KNaOs2O6 (Imma) by r2SCAN meta-GGA -> largest atomic moment 1.12 μB, magnetisation 0.00 T
manganese dioxide (MnO2) (P63/m) by r2SCAN+U -> largest atomic moment 2.61 μB, magnetisation 0.00 T, lead of parallel spins over the best other order -21 meV per magnetic atom [observed: MnO2 (rutile, P42/mnm): ordered moment = 2.34 μB (for Mn, neutron scattering)]
SrFe2O4·H2O (Cm) by r2SCAN+rVV10 -> largest atomic moment 3.57 μB, magnetisation 0.00 T, lead of parallel spins over the best other order -371.6 meV per magnetic atom
NiFe2O4 (Pmma) by r2SCAN+U -> largest atomic moment 3.92 μB, magnetisation 0.00 T, lead of parallel spins over the best other order -173 meV per magnetic atom [observed: NiFe2O4 (inverse spinel, Fd-3m): ordered moment = 4.73 μB (for Fe, octahedral B site, neutron diffraction); NiFe2O4 (spinel, Fd-3m): saturation magnetisation = 0.34 T (293 K)]
Fe9S8 (Fm-3m) by r2SCAN meta-GGA -> largest atomic moment 3.41 μB, magnetisation 0.00 T, size of the spin polarisation at Fermi level 0.0 %
cobalt manganese rhodium sulfide (CoMnRhS4) (Imma) by r2SCAN meta-GGA -> largest atomic moment 3.98 μB, magnetisation 0.00 T, lead of parallel spins over the best other order -62 meV per magnetic atom
copper(II) tetrachloroaluminate (CuAl2Cl8) (C2/m) by r2SCAN+rVV10 (remark: the magnetic order is undecided) -> largest atomic moment 0.58 μB, magnetisation 0.04 T, lead of parallel spins over the best other order 0.0 meV per magnetic atom
manganese iron selenide (Mn3FeSe5) (Cm) by r2SCAN meta-GGA -> largest atomic moment 4.19 μB, magnetisation 0.00 T, size of the spin polarisation at Fermi level 0.0 %, lead of parallel spins over the best other order -116 meV per magnetic atom
NaTi6H2Cl14 (P-3m1) by r2SCAN+rVV10 (remark: the magnetic order is undecided) -> largest atomic moment 0.82 μB, magnetisation 0.07 T, size of the spin polarisation at Fermi level 99 %, lead of parallel spins over the best other order -23 meV per magnetic atom
LiFe5O8 (P1) by r2SCAN meta-GGA -> largest atomic moment 3.53 μB, magnetisation 0.00 T, lead of parallel spins over the best other order -446 meV per magnetic atom [observed: LiFe5O8 (P4332): saturation magnetisation = 0.39 T (saturation)]
Mn5GeO8 (Imm2) by r2SCAN meta-GGA -> largest atomic moment 3.91 μB, magnetisation 0.26 T, size of the spin polarisation at Fermi level 28 %
Ta7Co4B7Te2 (Cm) by r2SCAN+rVV10 (remark: the magnetic order is undecided) -> largest atomic moment 0.73 μB, magnetisation 0.00 T, size of the spin polarisation at Fermi level 0.0 %, lead of parallel spins over the best other order -1 meV per magnetic atom
lanthanum cobalt nitride (La3Co2N4) (I4/mmm) by r2SCAN meta-GGA -> largest atomic moment 1.36 μB, magnetisation 0.00 T, size of the spin polarisation at Fermi level 0.0 %, lead of parallel spins over the best other order -138 meV per magnetic atom
ThOBr (P4/nmm) by r2SCAN+rVV10 -> largest atomic moment 0.24 μB, magnetisation 0.14 T, size of the spin polarisation at Fermi level 62 %, lead of parallel spins over the best other order 5.3 meV per magnetic atom
trirutile-type LiV2F6 by r2SCAN meta-GGA -> largest atomic moment 1.91 μB, magnetisation 0.58 T, size of the spin polarisation at Fermi level 100 %, lead of parallel spins over the best other order 14.2 meV per magnetic atom
uranium iron nickel silicide (UFeNiSi2) (P4/nmm) by r2SCAN meta-GGA -> largest atomic moment 2.00 μB, magnetisation 0.00 T, size of the spin polarisation at Fermi level 0.0 %, lead of parallel spins over the best other order -63.7 meV per magnetic atom